DFT results

[PBEsol+D3(BJ)] SnGeSSe3 (Cm, monoclinic) (remark: doubtful: it includes the strain energy of another functional's geometry): formation energy per atom = -0.3 eV/atom
[GAM] Ni3InAl2 (P4/mmm, tetragonal) (remark: doubtful: it includes the strain energy of another functional's geometry): formation energy per atom = -0.5 eV/atom
[DFT-HSE06] CuFeCoGe2 (Pmma, orthorhombic): formation energy per atom = 0.2 eV/atom
[r2SCAN+SOC] Ba5Ca (Amm2, orthorhombic) (remark: doubtful: it includes the strain energy of another functional's geometry): formation energy per atom = 0.0 eV/atom
[PET-OMat-S (machine-learned potential)] Nb2TiSe6 (C2/m, monoclinic), two-dimensional crystal, 1 ML (remark: doubtful: it includes the strain energy of another functional's geometry): formation energy per atom = -0.9 eV/atom
[PET-MAD-S 1.6+D3(BJ) (machine-learned potential)] Mg2ZnS2Se (Cmc2_1, orthorhombic): formation energy per atom = -1.4 eV/atom
[DFT-HSE06] Ba3Sb2P (P-62m, hexagonal): formation energy per atom = -1.2 eV/atom
[DFT-PBEsol] Zr3NbGa2C2 (P3m1, trigonal): formation energy per atom = -0.8 eV/atom
[DFT-r2SCAN] Ti2RuNi2Al5 (P4/mmm, tetragonal): formation energy per atom = -0.6 eV/atom
[r2SCAN+D3(BJ)-ATM] Ba2RuO2Se2 (C2/m, monoclinic) (remark: doubtful: it includes the strain energy of another functional's geometry): formation energy per atom = -1.9 eV/atom
[DFT-PBEsol] Ti3IrO (Cmcm, orthorhombic): formation energy per atom = -1.5 eV/atom
[vdW-DF3-opt2] Ta5VMo4 (P4/mmm, tetragonal) (remark: doubtful: it includes the strain energy of another functional's geometry): formation energy per atom = -0.1 eV/atom
[MACE-MPA-0+D3(BJ) (machine-learned potential)] Bi2Se3O10 (C2/c, monoclinic): formation energy per atom = -1.2 eV/atom
[MS-PBEl] MgTb (Pm-3m) (remark: doubtful: it includes the strain energy of another functional's geometry): formation energy per atom = 0.0 eV/atom
[MACE-MPA-0 (machine-learned potential)] LaRhNiSi2 (I-4m2, tetragonal): formation energy per atom = -0.9 eV/atom
[DFT-PBEsol] ZrNiAuAl (P-3m1, trigonal): formation energy per atom = -0.6 eV/atom
[optB88-vdW] Ti3TaNb3C7 (R3m) (remark: doubtful: it includes the strain energy of another functional's geometry): formation energy per atom = -0.9 eV/atom
[DFT-r2SCAN] HfTiIr4Ga2 (Cmmm): formation energy per atom = -0.9 eV/atom
[DFT-HSE06] Zn6Hg2S6TeSe (Imm2, orthorhombic): formation energy per atom = -0.7 eV/atom
[SOGGA] Hf4CoP (P4/mcc) (remark: doubtful: it includes the strain energy of another functional's geometry): formation energy per atom = -0.7 eV/atom
[MS-B86bl] Ru3Ge (P63/mmc): formation energy per atom = 0.1 eV/atom
[LAK] Ga3Al3N5Sb (P3m1) (remark: doubtful: it includes the strain energy of another functional's geometry): formation energy per atom = -0.9 eV/atom
[DFT-HSE06] Mn2Fe4CoNi2Pd3 (Pmm2, orthorhombic) (remark: doubtful: it includes the strain energy of another functional's geometry): formation energy per atom = -0.3 eV/atom
[DFT-r2SCAN] Rh3NiPt3 (Cmcm, orthorhombic) (remark: doubtful): formation energy per atom = 0.0 eV/atom
[DFT-r2SCAN] Ba5Ga2Al3Sn (P-6m2, hexagonal): formation energy per atom = -0.5 eV/atom
[DFT-r2SCAN] Pd2Bi (Cmc2_1, orthorhombic): formation energy per atom = -0.2 eV/atom
[DFT-r2SCAN] Po4S5O3 (P-43m, cubic): formation energy per atom = 0.0 eV/atom
[DFT-PBEsol] L12 AuCu3 (Pm-3m): formation energy per atom = 0.0 eV/atom; vs measured: formation enthalpy -29 kJ/mol (320 K)
[DFT-r2SCAN] distrontium stannate (Sr2SnO4) (P4_2/ncm, tetragonal): formation energy per atom = -2.7 eV/atom
[DFT-PBEsol] Ba2Ru3O10 (C2/m): formation energy per atom = -1.6 eV/atom
[DFT-r2SCAN] ScPd6Sn2 (P-62m): formation energy per atom = -0.6 eV/atom
[DFT-r2SCAN] In4AlPSb4 (Imm2, orthorhombic): formation energy per atom = -0.3 eV/atom